{"formula": "Bi2BrICl4", "case": "atomically thin sheet, +1% in-plane biaxial strain", "xc": "PBEsol", "calculated band gap [eV]": 2.98}
{"formula": "Sn2CdMgO4", "sg": "No. 156", "xc": "PBE", "calculated band gap [eV]": 0.00}
{"formula": "NbTaNa2O6", "sg": "No. 146", "case": "under biaxial strain of -1.5% in the (0001) plane", "xc": "AM05", "calculated band gap [eV]": 4.27}
{"formula": "CdI2-type palladium ditelluride", "case": "at 2 GPa", "lab value": "PdTe2 (P-3m1) at ambient pressure: band gap 0 eV (a metal, no gap)", "xc": "r2SCAN", "calculated band gap [eV]": 0.00}